At the hybrid DFT (HSE06) level, zinc-blende MgSe [F-43m] (-2.4% biaxial strain in the (111) plane) shows a calculated bandgap of 3.66 eV. Experiment gives unstrained MgSe (zincblende, F-43m) a band gap of 4.0 eV.

At the hybrid DFT (HSE06) level, Ge3Si [R3m] shows a calculated bandgap of 1.02 eV.

At the hybrid DFT (HSE06) level, Ba2Zn4BiP3 [C222, orthorhombic] shows a calculated bandgap of 0.00 eV.

At the HSE06+D3(BJ) level, Zr2SnPtSe8 [P3m1, trigonal] shows a calculated bandgap of 0.20 eV.

At the HSE06+D3(BJ) level, As4S5 [P21, monoclinic] shows a calculated bandgap of 2.53 eV.

According to r2SCAN+SOC, Mo4S7Te [R3m, rhombohedral] has a calculated bandgap of 0.00 eV.

According to hybrid DFT (HSE06), BeMg3SeTeS2 [Cm, monoclinic] (ε = +1.6% along [010], all other strain components zero) has a calculated bandgap of 3.43 eV.

At the hybrid DFT (HSE06) level, Rb3TeF [Pm-3m, cubic] (under biaxial strain of +3% in the (001) plane) shows a calculated bandgap of 2.69 eV.

According to HSEsol, In4BAs2PSb2 [Cm, monoclinic] has a calculated bandgap of 0.49 eV.

At the WC level, VTaP2 [P-3m1] (on the lattice of VWP2) shows a calculated bandgap of 0.00 eV.

At the HSE12s level, Zn2Sb [P63/mmc] shows a calculated bandgap of 0.00 eV.

At the DFT (PBEsol) level, BaLuO2Cl [P4mm, tetragonal] (keeping the BaLaO2Cl lattice) shows a calculated bandgap of 3.12 eV.

At the DFT (PBEsol) level, Cd3Zn5S8 [P3m1, trigonal] (keeping the Mg3Zn5S8 lattice) shows a calculated bandgap of 1.38 eV.

According to HSE06+D3(BJ), NbN2F4 [P-1, triclinic] has a calculated bandgap of 0.00 eV.

According to GW (G0W0 from r2SCAN), SrPtAs2O8 [C2/m, monoclinic] has a calculated bandgap of 3.78 eV.

According to HISS, Re2GaC [R3m, rhombohedral] has a calculated bandgap of 0.00 eV.

At the DFT (PBEsol) level, Tl2PbICl3 [Cm, monoclinic] shows a calculated bandgap of 2.56 eV.

According to HSE03, MgCd3S3Se [P3m1] (at 3 GPa) has a calculated bandgap of 1.91 eV.

According to vdW-DF2, Ta4SiC2As [P-6m2] has a calculated bandgap of 0.00 eV.

At the hybrid DFT (HSE06) level, ZnAlAsSe [R3m, rhombohedral] (ε_biax = -1.5% in the (0001) plane, all other strains zero) shows a calculated bandgap of 2.55 eV.

At the hybrid DFT (HSE06) level, WMo5Pt2 [P-4m2, tetragonal] shows a calculated bandgap of 0.00 eV.

According to SG4, Ta4Al3GaB4 [Cm, monoclinic] has a calculated bandgap of 0.00 eV.

At the mBEEF level, ScGa2AlN4 [Amm2, orthorhombic] (ε = +1.5% along [100], all other strain components zero) shows a calculated bandgap of 2.68 eV.

According to r2SCAN+D4, GaN [R3m, rhombohedral] (under 5 GPa) has a calculated bandgap of 2.40 eV. As measured, GaN (wurtzite, P63mc) at ambient pressure has a band gap of 3.4 eV (optical).